First-principles data

Ga2NAs (P3m1), (11-20) surface, 7.1 Å film
functional: GGA-PBEsol
electron affinity: 4.37 eV

Al3GaSb2As2 (Fmm2), Ge substituting for Ga, 1 in 4
functional: PET-OMat-S (machine-learned potential)
substitution energy: 0.84 eV

CuAu-I ordered As2GaIn (P-4m2)
functional: GGA-PBEsol
lattice constant a: 4.145 Å
lattice constant c: 5.913 Å
density: 5.464 g/cm³
mean distance to the nearest neighbour: 2.514 Å
mean distance from As to its 4 nearest neighbours: 2.548 Å

PdSn4 (Ccce), (001)-oriented surface, 9.8 Å thick film
functional: GGA-PBE
density of states within about 0.2 eV of the Fermi level: 0.598 states/eV per atom

AlAs2In4P3 (R3m), zinc dopant on an indium site (ZnIn) (site 4 of 4), with 6.25% zinc
functional: GGA-PBEsol
remark: doubtful
net spin moment of the cell: 0.002 μB
largest spin moment on one atom: 0.000 μB

tantalum(V) oxide (Cmmm)
functional: HSE06@PBE
theoretical band gap: 3.94 eV
observed: Ta2O5 (phase not stated): band gap 3.9 eV

In2GaSb3 (P3m1), neutral Sb vacancy (next to 1 Ga and 3 In), 24-atom cell, from the pure elements
functional: r2SCAN+SOC
remark: doubtful: it includes the strain energy of another functional's geometry
formation energy: 2.42 eV

diamond cubic Si (Fd-3m), neutral Si vacancy, 54-atom cell
functional: rSCAN
remark: doubtful
net spin moment of the cell: 0.243 μB
largest spin moment on one atom: 0.017 μB

MgY (P-6m2)
functional: r²SCAN
lattice constant a: 3.466 Å
lattice constant c: 16.54 Å

NbO4Ru (Cmmm), (100)-oriented surface, 13.0 Å thick film
functional: optB88-vdW
remark: doubtful: it includes the strain energy of another functional's geometry
surface energy: 1.33 J/m2

LaY2 (P-6m2), Ca substituting for Y (next to 12 Y), 25% Ca
functional: PBE+SOC
density of states within about 0.4 eV of the Fermi level: 1.679 states/eV per atom

FeMn (Pm-3m), zinc dopant on a manganese site (ZnMn), with 12.5% zinc
functional: GGA-PBE
density of states within about 0.4 eV of the Fermi level: 1.382 states/eV per atom
spin polarisation near the Fermi level: 48.92 %
net spin moment of the cell: 19.96 μB
largest spin moment on one atom: 1.704 μB

BaSrTi2O6 (Cm)
functional: GGA-PBEsol
theoretical widest gap near the Fermi level: 2.031 eV
theoretical gap between filled and empty levels: 2.031 eV
observed: Ba0.5Sr0.5TiO3 (alloy, Pm-3m): optical gap 3.05 eV (film, spin-coated at 5500 rpm on Si(100), annealed 850 C, reflectance Tauc plot)

HfSi2Zr (Pmc21), (010)-oriented surface, 15.9 Å thick film
functional: BLYP
density of states within about 0.2 eV of the Fermi level: 0.576 states/eV per atom

Ge3N8Si3 (Imm2), neutral silicon vacancy (VSi) (4-fold site), 28-atom supercell, referenced to the pure elements
functional: r²SCAN
remark: doubtful: it includes the strain energy of another functional's geometry
formation energy: 8.99 eV

PdTa2S2Se4 (Cm)
functional: PBE+D3(BJ)
density of states within about 0.2 eV of the Fermi level: 0.149 states/eV per atom

zirconium titanate (P2/c), neutral titanium vacancy (VTi), 36-atom host supercell
functional: GGA-PBEsol
mean outward shift of the defect site's first shell of neighbours: 0.210 Å
largest shift of a host atom: 0.631 Å

rock-salt HfN (Fm-3m), (001) surface, 4.5 Å film
functional: GGA-PBEsol
work function: 2.66 eV
observed: HfN (Fm-3m): work function 3.7 eV

Mg3N8Si4Zn (P1), neutral nitrogen vacancy (VN) (site 2 of 8), 32-atom host supercell
functional: GGA-PBEsol
largest shift of a host atom: 0.139 Å

manganese bismuth (P63/mmc), antimony dopant on a bismuth site (SbBi), with 25% antimony
functional: revPBE
remark: doubtful
density of states within about 0.4 eV of the Fermi level: 0.499 states/eV per atom
spin polarisation near the Fermi level: -2.64 %

CdNa2SnTe4 (I-42m), (100)-oriented surface, 12.3 Å thick film
functional: HSE06@PBE
electron affinity: 4.47 eV

AlAsIn2Sb2 (P3m1), (11-20)-oriented surface, 8.9 Å thick film
functional: GGA-PBE
theoretical band gap: 0.89 eV

HfTa2C3 (Immm)
functional: r2SCAN+rVV10
density of states within about 0.2 eV of the Fermi level: 0.265 states/eV per atom

O4SeV (P21/c)
functional: SCAN
largest spin moment on one atom: 1.020 μB

cubic Laves phase CaPd2, cadmium dopant on a palladium site (CdPd), substituted fraction x = 1/16
functional: MACE-MPA-0 (machine-learned potential)
substitution energy: 0.07 eV

bismuth trisulfide (R-3m), 2D slab, 2-layer-thick film
functional: rev-vdW-DF2
cleavage energy: 0.30 J/m2

ZnTiO3 (Pna21)
functional: r²SCAN
elastic Debye temperature: 605.3 K

GeO3Ti, aluminum dopant on a germanium site (AlGe) in a sheet, substituted fraction x = 1/6
functional: LDA
net spin moment of the cell: 0.996 μB
largest spin moment on one atom: 0.121 μB

hcp hafnium
functional: PET-OMat-S (machine-learned potential)
volume: 22.4 Å³/atom
observed: volume 22.35 Å³/atom (diffraction)

AlAs3Ga2 (P-4m2), neutral aluminum interstitial (Al_{i}), 24-atom host supercell
functional: vdW-DF2
remark: doubtful
net spin moment of the cell: 0.078 μB
largest spin moment on one atom: 0.026 μB

cubic palladium diselenide, neutral antisite palladium on the selenium sublattice (PdSe), 24-atom host supercell
functional: rev-vdW-DF2
density of states within about 0.4 eV of the Fermi level: 0.591 states/eV per atom

AsNbPTa (Imm2), (010)-oriented surface, 3.4 Å thick film
functional: GGA-PBEsol
density of states within about 0.2 eV of the Fermi level: 0.699 states/eV per atom